the ruthenium palladium silicide RuPdSi in F-43m, no. 216 was studied in PBEsol, where its θD from elastic constants equals 377.6 K.
the vanadium tantalum hafnium carbide VTa4HfC6 in P-3m1, no. 164 was studied in MS-PBEl, where its mean density of states in a window of roughly ±0.4 eV centred on EF equals 0.340 states/eV per atom.
Within PBEsol, the Zr-Nb-Mo compound ZrNbMo4 in P-3m1, no. 164 (remark: without LO-TO splitting) is found to have a highest-frequency Γ mode without LO–TO splitting of 271 cm-1.
Within r2SCAN, V4Cr3Fe in C2 is found to have a mean density of states in a window of roughly ±0.4 eV centred on EF of 0.661 states/eV per atom, a max. Γ phonon freq. (computed cell) of 336.8 cm-1 and an energy relative to the composition-weighted average of VCr and VFe in their Imma forms of 9.355 meV atom⁻¹.
CdZnSeTe in P3m1, no. 156 was studied in PET-MAD-S 1.6 (machine-learned potential), where its atomic volume equals 28.7 Å³ per atom.
the aluminum indium tin oxide AlIn3SnO8 in Cm, no. 8 was studied in PBEsol, where its E_form equals -1.86 eV atom⁻¹.
Within MS-PBEl, CsRbMgCdP2 in Pmm2 is found to have an atomic volume of 30.0 Å³ per atom.
the strontium niobium tin oxide Sr3NbSn2O9 in P-3m1, no. 164 was studied in PBEsol+DMFT, where its largest screened d-shell local moment in the paramagnetic phase equals 0.864 Bohr magnetons and its instantaneous d-shell moment (maximum over sites) equals 1.480 Bohr magnetons.
Within PBEsol, the Sc-Ag-Zn compound Sc2AgZn in P4/mmm, no. 123 (remark: without LO-TO splitting) is found to have a highest-frequency Γ mode without LO–TO splitting of 225 cm-1.
FrCsAt2 in P4/mmm, no. 123 ((001) biaxial strain, ε = -0.8%) was studied in r2SCAN, where its strain perpendicular to the (001) plane equals 0.457 %.
cooperite (PtS) ((110) biaxial strain, ε = -1.6%) was studied in PET-OMat-S (machine-learned potential), where its atomic volume equals 18.9 Å³ per atom. Experimentally, unstrained PtS (P42/mmc) has a volume of 18.36 Å³/atom (diffraction).
Zr3SSe5 in P3m1, no. 156 (P = 1 GPa) was studied in rVV10, where its atomic volume equals 24.9 Å³ per atom.
Al3B2As5 in R3m, no. 160 was studied in PBEsol, where its wavenumber of the lowest-lying optical phonon at the Brillouin zone centre (negative if imaginary) equals 49.21 cm-1.
the cesium rubidium sodium phosphide CsRbNaP in P63mc, no. 186 was studied in SevenNet-l3i5 (machine-learned potential), where its K0 equals 15 GPa.
the Y-Au-Zn-Ga compound YAuZn2Ga in I-4m2, no. 119 was studied in r2SCAN, where its atomic volume equals 18.5 Å³ per atom.
Within LDA, the Ru-Rh compound RuRh3 in P4/mmm, no. 123 is found to have a mean density of states in a window of roughly ±0.2 eV centred on EF of 1.221 states/eV per atom and a mean carrier speed at the Fermi energy of 4.841 10⁵ m/s.
Y2Mn2IrRuGe4 in C222, no. 21 was studied in PBEsol, where its K0 equals 141 GPa.
Within HSE06, the aluminum tin selenide Al2SnSe in I-42d, no. 122 (lattice parameters set to Al2SnTe values) is found to have a calculated band gap of 0.87 eV.
Within optB88-vdW, Co2GaGe in Fm-3m is found to have a magnetic moment per atom of 0.30 μB per atom.
the indium bismuth oxide In2BiO2 in Fmmm, no. 69 was studied in r2SCAN, where its mean density of states in a window of roughly ±0.4 eV centred on EF equals 0.293 states/eV per atom and its max. Γ phonon freq. (computed cell) equals 606.4 cm-1.
RbK4CuO2Te in P4/mmm, no. 123 was studied in MACE-MPA-0 (machine-learned potential), where its K0 equals 21 GPa.
Within PET-OMat-S (machine-learned potential), the Mn-In-Ga compound Mn2InGa in P4/mmm, no. 123 is found to have a K0 of 84 GPa.
Within r2SCAN, the Hf-Al compound HfAl7 in Fm-3m, no. 225 (lattice parameters set to HfGa7 values) is found to have a mean density of states in a window of roughly ±0.2 eV centred on EF of 0.515 states/eV per atom.
Within PBEsol, the potassium lithium antimonide K2LiSb in R3m, no. 160 is found to have a calculated band gap of 0.65 eV.